Computed values

| formula | symmetry | system | theory | remark | result | measured |
|---|---|---|---|---|---|---|
| Bi2O2Te | I4/mmm | in the Bi2O2Se lattice | PBEsol | without LO-TO splitting | highest phonon wavenumber at q = 0 (without LO–TO splitting) 440 cm⁻¹ | - |
| indium gallium arsenide InGa2As3 | P6_3mc | - | GFN1-xTB (tight binding) | - | atomic volume 24.5 Å3/atom | - |
| monoclinic InSe | - | +2.25% (010) biaxial strain | PBE+D3(BJ) | - | atomic volume 26.7 Å3/atom | - |
| rhabdophane-type YPO4 | - | - | PBE0 | - | calculated Eg (direct) 8.075 eV | YPO4 (I41/amd): optical gap 8.55 eV (powder, 7 K, exciton peak in VUV luminescence excitation spectrum) |
| IrRh2Al3 | Cmmm | - | WC | - | calculated E_gap 0.00 eV | - |
| tantalum nickel germanide TaNiGe2 | I4/mmm | - | PBEsol | - | D(E) averaged from about 0.2 eV below to about 0.2 eV above EF 0.837 states/eV per atom; average vF 2.828 10⁵ m/s | - |
| BaCaHf2O6 | Pm | +2.25% uniaxial strain along [010], other dimensions held | PBEsol | - | me* 0.56 m_e | - |
| SnGe3 | P63mc | -1.5% uniaxial strain along [0001] | LDA | - | D(E) averaged from about 0.2 eV below to about 0.2 eV above EF 0.061 states/eV per atom; E_strain 2.234 meV per atom; applied uniaxial stress (σ > 0 for tension) -1.870 GPa | - |
| Au | - | - | PBEsol | - | unit-cell parameter a 4.082 Å; ρ 19.24 g cm⁻³; mean nearest-neighbour (NN) spacing 2.886 Å; shortest Au nearest-neighbour distance 2.886 Å; distance from Au to its farthest first-shell neighbor 2.886 Å | a = 4.08 Å (fcc), density 19.3 g/cm³ (fc cubic, 293 K) |
| orthorhombic InLaO3 | Pnma | - | PBE | - | unit-cell parameter a 6.011 Å; lattice constant b 8.346 Å; unit cell dimension c 5.770 Å; ρ 6.923 g cm⁻³; mean nearest-neighbour (NN) spacing 2.232 Å; shortest O nearest-neighbour distance 2.188 Å | a = 5.94, b = 8.216, c = 5.723 Å (295 K, diffraction, on the paper's own axes) |
| CaSrO4 | I422 | +1.5% uniaxial strain along [001] | vdW-DF2 | - | calculated Eg (direct) 2.669 eV | - |
| zirconium aluminum boride ZrAlB4 | Pmmm | -1% (001) biaxial strain | LDA | - | D(E) averaged from about 0.2 eV below to about 0.2 eV above EF 0.147 states/eV per atom; E_strain 2.992 meV per atom; mean in-plane normal stress in the tension-positive convention -5.531 GPa | - |
| magnesium cadmium oxide Mg5CdO6 | C2/m | +1.5% (001) biaxial strain | HSE06@PBE | - | calculated Eg (direct) 4.386 eV | - |
| intermetallic CaHfCo5Ni5 | Cmm2 | - | MACE-MPA-0 (machine-learned potential) | - | E_f -0.06 eV per atom | - |
| Na5NiF8 | C2/m | - | PBE+U | - | largest single-site spin moment (m_max) 2.330 μ_B | - |
| CdZnSeTe | R3m | -0.8% biaxial strain in the (0001) plane | PET-MAD-S 1.6 (machine-learned potential) | - | lowest zone-center optical phonon frequency (negative if imaginary) 41.57 cm⁻¹ | - |